Ca7Au3 (Pbca): theory against experiment

### Volume
| source | value | notes |
|---|---|---|
| DFT-r2SCAN | 31.23 Å³/atom | calculated |
| lab | 31.17 Å³/atom | diffraction |